Simulation summary

The (100) surface of CsAlSe2 (C2/c) (10.6 Å film) was studied in PBEsol+D3 (remark: doubtful: it includes the strain energy of another functional's geometry), where its γ_surf equals 0.33 J/m².

Within optB88-vdW+U, tetragonal Fe2B (I4/mcm) is found to have a density of electronic states g(E) within roughly 0.4 eV on either side of the Fermi level of 0.315 states/eV per atom, a near-EF spin polarization of -6.81 % and a largest local spin magnetic moment μ_spin of 2.791 μB. Experiment gives it an ordered moment of 1.9 μB (tetragonal CuAl2-type, for Fe).

Y3CuO6 (P-1) was studied in r²SCAN, where its V/N equals 12.9 Å³/atom.

A (100)-oriented surface of AsBaFMg (P4/nmm, No. 129) (8.7 Å film) was studied in r²SCAN, where its ionization potential equals 3.77 eV.

A neutral missing arsenic atom in AsBe2PSr (I4mm, No. 107) (25-atom cell, from the pure elements) was studied in PBEsol+D3(BJ) (remark: doubtful: it includes the strain energy of another functional's geometry), where its formation enthalpy equals 3.15 eV.

Within LDA, ordered PtS0.8Se0.6Te0.6 (P1, No. 1) is found to have a density of electronic states g(E) within roughly 0.4 eV on either side of the Fermi level of 0.273 states/eV per atom.

A nickel substitutional on platinum (4-fold site) in Ca2Pt3Si4Ta (C222, No. 21) (1 in 9) was studied in HSE, where its substitution energy E_sub equals 1.47 eV.

Within PET-OMat-S (machine-learned potential), Cu2PdPt (Fm-3m, No. 225) (remark: without LO-TO splitting) is found to have a highest optical phonon frequency at Γ of 206 cm^-1.

A (010)-oriented surface of Pb4Se4SnTe (Cm, No. 8) (8.7 Å film) was studied in r²SCAN, where its γ_surf equals 0.27 J/m².

The (10-10) surface of ZrNi3Ge2 (P63/mmc) (3.4 Å film) was studied in r²SCAN+rVV10 (remark: doubtful: it includes the strain energy of another functional's geometry), where its γ_surf equals 2.05 J/m².

Within r²SCAN, a scandium substitutional on yttrium in Cu4Y (Fmmm, No. 69) (1 in 6) is found to have a unit-cell edge length a of 4.461 Å, a b of 8.189 Å, a c-axis lattice parameter of 8.213 Å, an average distance from the dopant site to its 16 nearest neighbors of 2.923 Å and a volumetric strain based on volume per atom of -1.371 %.

Within GGA-PBEsol, B2BaBe2F2O6Zn (P-3, No. 147) is found to have an E_f of -2.76 eV atom⁻¹.

MgNiF5 (C2/c) was studied in GGA-PBEsol (remark: not the ground state), where its theoretical electronic gap between occupied and empty levels equals 0.000 eV.

Within GGA-PBEsol, a (110)-oriented surface of TeY5 (P4/mmm, No. 123) (13.4 Å film) is found to have a work function φ of 3.02 eV.

ordered Ta1.5Nb1.5Mo (R-3m, No. 166) was studied in GGA-PBEsol, where its incompressibility equals 214 GPa.

In8O19PZn8 (R3m, No. 160) was studied in mBEEF, where its largest local spin magnetic moment μ_spin equals 0.295 μB.

A (100)-oriented surface of ordered GaP0.2As0.8 (I-4m2, No. 119) (7.9 Å film) was studied in SCAN+rVV10, where its conduction band minimum below the vacuum level equals 4.00 eV.

Within MS-PBEl, a tellurium substitutional on chlorine (site 1 of 2) in AuCl2Cs4H (P2/m, No. 10) (1 in 8) is found to have a net μ_spin per cell of 1 μB and a largest local spin magnetic moment μ_spin of 0.416 μB.

A chlorine substitutional on fluorine (site 1 of 2) in F4HLi5 (R-3m, No. 166) (1 in 16) was studied in r²SCAN, where its unit-cell edge length a equals 2.884 Å, its c-axis lattice parameter equals 35.31 Å, its average distance from the dopant site to its 6 nearest neighbors equals 2.215 Å and its volumetric strain based on volume per atom equals 6.232 %.

Within r²SCAN+rVV10, a manganese substitutional on palladium in MoSi2-type PdTi2 (I4/mmm, No. 139) (1 in 9) is found to have a density of electronic states g(E) within roughly 0.4 eV on either side of the Fermi level of 0.713 states/eV per atom.

Within r²SCAN, Pb2TaRuO6 (R-3) is found to have a unit-cell edge length a of 5.678 Å and a c-axis lattice parameter of 13.76 Å.

CdS3Zn2 (R3m, No. 160) was studied in HSE, where its theoretical width of the largest electronic gap close to EF equals 2.656 eV and its theoretical electronic gap between occupied and empty levels equals 2.656 eV.

Br6IrLi2 (P-31m, No. 162) was studied in HSE06+D3(BJ), where its largest local spin magnetic moment μ_spin equals 0.650 μB.

Within r²SCAN, a (100)-oriented surface of Fe5Ga (C2/m, No. 12) (6.9 Å film) is found to have a density of electronic states g(E) within roughly 0.2 eV on either side of the Fermi level of 0.550 states/eV per atom, a near-EF spin polarization of -29.16 % and a largest local spin magnetic moment μ_spin of 2.993 μB.

Within r²SCAN, a (001)-oriented surface of GaIrY (Pnma, No. 62) (15.4 Å film) is found to have a density of electronic states g(E) within roughly 0.2 eV on either side of the Fermi level of 0.629 states/eV per atom.

A germanium substitutional on aluminum (11-fold site) in δ-Al3Pd2 (1 in 27) was studied in r²SCAN+SOC (remark: doubtful: it includes the strain energy of another functional's geometry), where its substitution energy E_sub equals 0.96 eV.

A neutral missing silver atom (site 2 of 3) in ordered SrAg2Sn0.5Ge1.5 (P-4m2, No. 115) (30-atom cell) was studied in HSEsol, where its density of electronic states g(E) within roughly 0.4 eV on either side of the Fermi level equals 0.402 states/eV per atom.

A (001)-oriented surface of Cu2Pt (I4_1/amd, No. 141) (11.1 Å film) was studied in r²SCAN, where its γ_surf equals 1.88 J/m².

Within revTPSS, Ag2CdInLa (P4/mmm, No. 123) is found to have a theoretical energy gap of 0.00 eV.

The (100) surface of YZnRhGe2 (I-4m2) (6.0 Å film) was studied in LDA, where its work function φ equals 4.44 eV.

ordered Sn2CdTe2.5S0.5 (Cmmm, No. 65) was studied in GGA-PBEsol, where its E_f equals -0.28 eV atom⁻¹.

A (110)-oriented surface of BiGaGe2 (I-42d, No. 122) (8.5 Å film) was studied in r²SCAN, where its work function φ equals 4.35 eV.